Task: estimate the r2SCAN+rVV10 result for trigonal TaSeS (P3m1, no. 156).
Answer: volume 21 Å³/atom

Task: estimate the r²SCAN result for BaCu2Se2 (Pnma).
Answer: volume 22 Å³/atom
In experiments on it, the volume is 21.78 Å³/atom (diffraction).

Task: estimate the r²SCAN result for NiAs-type BiPt (P63/mmc, no. 194).
Answer: volume 23 Å³/atom
In the lab, it shows a volume of 22.13 Å³/atom (diffraction).

Q: What does r²SCAN give for tetragonal BeW2 (I4/mcm, no. 140)?
A: The volume is 13 Å³/atom.

Task: estimate the r²SCAN result for Sr4Hf3GeO12 (P-1).
Answer: volume 13 Å³/atom

Task: estimate the r²SCAN result for tetragonal AgRhMg2 (P4/mmm, no. 123).
Answer: volume 16 Å³/atom

Q: What does r2SCAN+rVV10 give for Ca3GaO (Pm-3m)?
A: The volume is 22 Å³/atom.

Q: What does r²SCAN give for orthorhombic Sn6CuSr2 (Amm2, no. 38)?
A: The volume is 28 Å³/atom.

Task: estimate the r²SCAN result for CaLa31 (Pm-3m).
Answer: volume 39 Å³/atom

Task: estimate the r²SCAN result for monoclinic Ti5SrO11 (P21/c, no. 14).
Answer: volume 12 Å³/atom

Task: estimate the r²SCAN result for triclinic NiTi7C16O48 (P-1, no. 2).
Answer: volume 12 Å³/atom

Q: What does r²SCAN give for orthorhombic InNi2Sc2 (Cmmm, no. 65)?
A: The volume is 17 Å³/atom.